First-principles data

4H-SiC (P63mc), -1.6% biaxial strain in the (0001) plane / GGA-PBEsol / minimum optical phonon frequency ω_min at the Γ point (imaginary modes negative): 188.0 cm-1 / mean clamped-ion dielectric constant: 7.157 [experimental value: unstrained SiC (4-layer polytype, P63mc): electronic permittivity 6.78 (along c, fit to measured refractive indices)]